First-principles data

Crystal  Space group  System  Functional  Remark  Result  expt.
Ta2RuRh  Fm-3m  -  LDA  -  DOS near E_F (about ±0.2 eV) 1.483 states/eV per atom; Fermi-surface average of v_F 3.274 10⁵ m/s  -
Ca2AgCd  P4/mmm  using the Ca2AgIn cell parameters  MS0  -  DOS near E_F (about ±0.2 eV) 0.734 states/eV per atom; Fermi-surface average of v_F 5.706 10⁵ m/s  -
BaCuGe2  R-3m  -  AM05  doubtful: the average over energy may be far from the value at the Fermi level itself, and can even change the other way  DOS near E_F (about ±0.2 eV) 0.353 states/eV per atom  -
Mn2GaC MAX phase  -  -  rSCAN  -  DOS near E_F (about ±0.2 eV) 0.358 states/eV per atom; spin polarization P close to the Fermi level -40.79 %; highest spin moment of any atom 2.590 Bohr magnetons  Mn2GaC (P63/mmc): ordered moment = 1.51 μB (film, 150 nm, for Mn, 300 K, neutron diffraction)
Pt2CuLi  Fm-3m  -  r²SCAN+D3(BJ)-ATM  -  DOS near E_F (about ±0.2 eV) 0.646 states/eV per atom; Fermi-surface average of v_F 4.179 10⁵ m/s  -
V2Al  I4/mmm  -  r²SCAN  -  DOS near E_F (about ±0.2 eV) 0.838 states/eV per atom; Fermi-surface average of v_F 2.988 10⁵ m/s; Hill shear modulus 97.58 GPa; aggregate Young's modulus Y (VRH) 243.6 GPa; single-crystal elastic constant C11 253.8 GPa; single-crystal elastic constant C12 143.1 GPa  -
TaRhPdAg  Pmmm  -  LDA  -  DOS near E_F (about ±0.2 eV) 1.116 states/eV per atom; Fermi-surface average of v_F 2.665 10⁵ m/s  -
W2Ru  P4/mmm  -  r²SCAN  -  DOS near E_F (about ±0.2 eV) 1.119 states/eV per atom; ħω_p (directional average) 5.284 eV; in-plane Drude plasma frequency 5.324 eV; c-axis unscreened plasma energy 5.203 eV; mean ρ_0 × λ over crystal directions 7.306 10⁻¹⁶ Ω m²; ρ_0λ within the basal plane 6.806 10⁻¹⁶ Ω m²  -
B19 VPt  -  -  WC  -  DOS near E_F (about ±0.2 eV) 0.990 states/eV per atom; Fermi-surface average of v_F 3.131 10⁵ m/s  -
CsErTe2  R-3m  -  LDA  not the ground state  DOS near E_F (about ±0.2 eV) 4.413 states/eV per atom; Fermi-surface average of v_F 0.341 10⁵ m/s; spin polarization P close to the Fermi level -94.17 %; highest spin moment of any atom 2.560 Bohr magnetons  -
PtCu2  I4/mmm  -  optPBE-vdW  -  DOS near E_F (about ±0.2 eV) 0.379 states/eV per atom; Fermi-surface average of v_F 7.777 10⁵ m/s  -
infinite-layer SrCuO2  P4/mmm  +1.6% biaxial strain in the (001) plane  LDA  -  DOS near E_F (about ±0.2 eV) 0.180 states/eV per atom; Fermi-surface average of v_F 6.704 10⁵ m/s; E(ε) − E(0) 7.785 meV per atom; average in-plane normal stress (+ tensile, − compressive) 6.095 GPa  -
RhTe5  Cmmm  at 1.5 GPa  r²SCAN-L  -  DOS near E_F (about ±0.2 eV) 0.471 states/eV per atom  -
Hf2Ti2N3  I4/mmm  -  optB86b-vdW  -  DOS near E_F (about ±0.2 eV) 0.586 states/eV per atom  -
Hf2TiAg  P4/mmm  -  LDA  -  DOS near E_F (about ±0.2 eV) 0.818 states/eV per atom; Fermi-surface average of v_F 2.808 10⁵ m/s  -
RuPd  P-3m1  -  r²SCAN+rVV10  -  DOS near E_F (about ±0.2 eV) 1.105 states/eV per atom; Fermi-surface average of v_F 3.860 10⁵ m/s  -
TiMoRu3Ni3  P4mm  -  r²SCAN  -  DOS near E_F (about ±0.2 eV) 0.714 states/eV per atom  -
Pb2Si3C4Ge  R3m  at 6 GPa  OFR2  -  DOS near E_F (about ±0.2 eV) 0.109 states/eV per atom  -
WC-type HfS  -  biaxial ε_∥ = -2.4%, (11-20) plane  LDA  -  DOS near E_F (about ±0.2 eV) 0.074 states/eV per atom  -
BaCu2As2  P4/nmm  sheared by +1.2% between the [001] and [100] axes  rMS-RPBEl  -  DOS near E_F (about ±0.2 eV) 0.381 states/eV per atom; E(ε) − E(0) 0.526 meV per atom; shear stress component 0.700 GPa  -
YRu2P2  I4/mmm  sheared by +1.12% between the [100] and [001] axes  r²SCAN+SOC  -  DOS near E_F (about ±0.2 eV) 0.358 states/eV per atom  -
AgNb2B6  P6/mmm  -  LDA  -  DOS near E_F (about ±0.2 eV) 0.327 states/eV per atom  -
NbTaC2  R-3m  -  LDA  -  DOS near E_F (about ±0.2 eV) 0.334 states/eV per atom; Fermi-surface average of v_F 7.576 10⁵ m/s  -
Zr2AgCd  P4/mmm  -  SOGGA  -  DOS near E_F (about ±0.2 eV) 0.936 states/eV per atom; Fermi-surface average of v_F 4.245 10⁵ m/s; Hill shear modulus 37.48 GPa; aggregate Young's modulus Y (VRH) 100.8 GPa; single-crystal elastic constant C11 123.8 GPa; single-crystal elastic constant C12 95.10 GPa  -
MnSn  P2_13  -  LDA  -  DOS near E_F (about ±0.2 eV) 0.960 states/eV per atom; spin polarization P close to the Fermi level -45.67 %; highest spin moment of any atom 3.585 Bohr magnetons  -
HfTaMo4  Cmmm  using the TiTaMo4 cell parameters  LDA  -  DOS near E_F (about ±0.2 eV) 0.502 states/eV per atom  -
Mg2Pt  I4/mcm  -  HSE  doubtful  DOS near E_F (about ±0.2 eV) 0.145 states/eV per atom  -
Au2AgAl  Immm  -  HSE  -  DOS near E_F (about ±0.2 eV) 0.229 states/eV per atom; Fermi-surface average of v_F 12.30 10⁵ m/s  -
Y3Cd2Ag  P4/mmm  -  WC  -  DOS near E_F (about ±0.2 eV) 0.962 states/eV per atom  -
AgGeSeS2  C2/m  biaxial ε_∥ = -1.5%, (001) plane  r²SCAN+SOC  -  DOS near E_F (about ±0.2 eV) 0.569 states/eV per atom  -
SrLaRu2Sn2  P4mm  -  LDA  -  DOS near E_F (about ±0.2 eV) 0.821 states/eV per atom  -
Cu2Au2Ag  C2/c  biaxial ε_∥ = +1.5%, (001) plane  r²SCAN  -  DOS near E_F (about ±0.2 eV) 0.273 states/eV per atom; E(ε) − E(0) 3.505 meV per atom; average in-plane normal stress (+ tensile, − compressive) 2.307 GPa  -